Calculated properties

formula & space group & system & lab value & method & remark & result \\
\hline
MgY$_{2}$Ge$_{2}$ & #127 & silicon-for-germanium substitution (Si$_{\mathrm{Ge}}$), Si doping level: 12.5% & - & PBEsol & - & a 7.195 Å; lattice parameter c 4.184 Å; mean dopant–nearest-neighbour distance 2.462 Å; change in cell volume per atom -0.348 % \\
Al (aluminum) & - & neutral interstitial aluminum (Al$_{\mathrm{i}}$), 27-atom cell, chemical potentials of the pure elements & - & EAM (force field) & - & formation energy 3.60 eV \\
IrNiGeSi & Pmm2 & (110) surface, 4.5 Å film & - & r2SCAN & - & surface energy γ 1.09 J/m2 \\
CuNbO$_{3}$ & #167 & (11$\bar{2}$0) surface plane, 10.3 Å thick & - & rev-vdW-DF2 & - & E$_{vac}$ − E$_{CBM}$ 4.92 eV \\
ScCu$_{2}$N$_{2}$Cl & #187 & neutral nitrogen-site vacancy (V$_{\mathrm{N}}$), 24 atoms per supercell & - & PBEsol & - & average DOS within approximately ±0.4 eV of the Fermi level 0.533 states/eV per atom \\
SrCaSn$_{2}$O$_{6}$ & #225 & - & - & PBE & - & bulk modulus 145 GPa \\
Y$_{3}$C$_{2}$I & #164 & - & - & MACE-MPA-0 (machine-learned potential) & - & bulk modulus 78 GPa \\
CoNiB$_{2}$ & #38 & (1 1 0) surface plane, 4.1 Å thick & - & PBEsol & - & ionization energy 5.41 eV \\
Mg$_{2}$SSe & #166 & (11$\bar{2}$0) surface plane, 5.6 Å thick & - & PBEsol & - & ionization energy 4.60 eV \\
SiO$_{2}$ (silica) & #181 & - & volume 13.23 Å³/atom (diffraction) & PBEsol & - & volume per atom 13.9 A^3/atom \\
bcc iron & #229 & (1 1 0) surface plane, 4.0 Å thick & - & PBE & - & avg. NN distance r$_{NN}$ 2.421 Å; height difference between the highest and lowest nuclei in the film 1.964 Å; minimum interatomic distance 2.421 Å \\
ε-FeSi & P213 & (001) surface, 6.7 Å film & - & PBE & doubtful & avg. NN distance r$_{NN}$ 2.311 Å; height difference between the highest and lowest nuclei in the film 5.206 Å; minimum interatomic distance 2.300 Å \\
Ti4C3N & R-3m & neutral N vacancy, 32-atom cell & - & PBE & - & average DOS within approximately ±0.4 eV of the Fermi level 0.239 states/eV per atom \\
MoPI & #186 & - & - & PBE+D3(BJ) & - & a 3.335 Å; lattice parameter c 12.39 Å; theoretical density 7.062 g/cm^3; avg. NN distance r$_{NN}$ 2.548 Å; average layer spacing d$_{avg}$ 6.195 Å \\
B2 MgAg & #221 & (1 1 0) surface plane, 13.9 Å thick & - & r2SCAN & - & average DOS within approximately ±0.2 eV of the Fermi level 0.343 states/eV per atom \\
Fe$_{8}$CoNi$_{7}$ & #10 & - & - & PBEsol & - & formation energy per atom -0.04 eV atom⁻¹ \\
LiZn & - & slab cut parallel to the (111) plane, about 11 Å thick, with copper in place of the outermost lithium & - & PBE & - & avg. NN distance r$_{NN}$ 2.495 Å; height difference Δz between the highest and lowest atoms 8.666 Å; distance from a substituted site to the nearest host atom in the film 2.328 Å \\
IrRh2Al3 & C2/m & - & - & PBEsol & doubtful & average DOS within approximately ±0.4 eV of the Fermi level 0.280 states/eV per atom \\
Pb$_{2}$CGe & #160 & (11$\bar{2}$0) surface plane, 6.6 Å thick & - & PBEsol & - & surface energy γ 0.91 J/m2 \\
ZrPtSSe$_{3}$ & #156 & - & - & LAK & - & average DOS within approximately ±0.4 eV of the Fermi level 0.078 states/eV per atom \\
TaSiC2 & P63mc & - & - & PET-MAD-S 1.6 (machine-learned potential) & - & second-order elastic constant C$_{44}$ 75.05 GPa \\
Mg$_{5}$ZnS$_{6}$ & #65 & neutral sulfur-site vacancy (V$_{\mathrm{S}}$) (site 2 of 4), 24 atoms per supercell & - & HSE06@PBE & - & calculated widest band gap in the vicinity of the Fermi level 2.496 eV; calculated ε(lowest unoccupied) − ε(highest occupied) 2.496 eV \\
CeZrO$_{2}$S$_{2}$ & #160 & neutral cerium-site vacancy (V$_{\mathrm{Ce}}$), 24 atoms per supercell & - & PBE+D3(BJ) & - & mean radial displacement of the defect's first coordination shell (positive outward) 0.136 Å; largest displacement of a host atom 2.126 Å \\
Mg$_{5}$Se$_{2}$Te$_{3}$ & #12 & - & - & HSE06 & - & calculated widest band gap in the vicinity of the Fermi level 1.129 eV; calculated ε(lowest unoccupied) − ε(highest occupied) 1.129 eV \\
Cd2HgCl6 & C2/m & - & - & LDA & - & formation energy per atom -1.10 eV atom⁻¹ \\
Pt$_{2}$GeSi & #51 & neutral silicon-on-germanium antisite (Si$_{\mathrm{Ge}}$), 32-atom cell, chemical potentials of the pure elements & - & PET-OMat-S (machine-learned potential) & - & formation energy -0.53 eV \\
TiCrC$_{2}$ & #166 & (11$\bar{2}$0) surface plane, 7.3 Å thick & - & PBEsol & doubtful & surface energy γ 3.14 J/m2 \\
La$_{2}$Pd$_{2}$ZnSn & #7 & neutral palladium-on-tin antisite (Pd$_{\mathrm{Sn}}$), 24 atoms per supercell & - & vdW-DF-cx & - & average DOS within approximately ±0.4 eV of the Fermi level 0.665 states/eV per atom \\
Ru$_{3}$Pt & #25 & zinc-for-platinum substitution (Zn$_{\mathrm{Pt}}$), Zn doping level: 25% & - & rev-vdW-DF2 & - & average DOS within approximately ±0.4 eV of the Fermi level 1.034 states/eV per atom \\
AgNiIn & #107 & (1 0 0) surface plane, 4.7 Å thick & - & r2SCAN & - & calculated bandgap 0.00 eV \\
ullmannite-type PdSbS & - & - & - & r²SCAN+rVV10 & - & average DOS within approximately ±0.4 eV of the Fermi level 0.379 states/eV per atom \\
In$_{5}$N$_{4}$As & #44 & (1 0 0) surface plane, 5.5 Å thick & - & SevenNet-l3i5 (machine-learned potential) & - & surface energy γ 0.84 J/m2 \\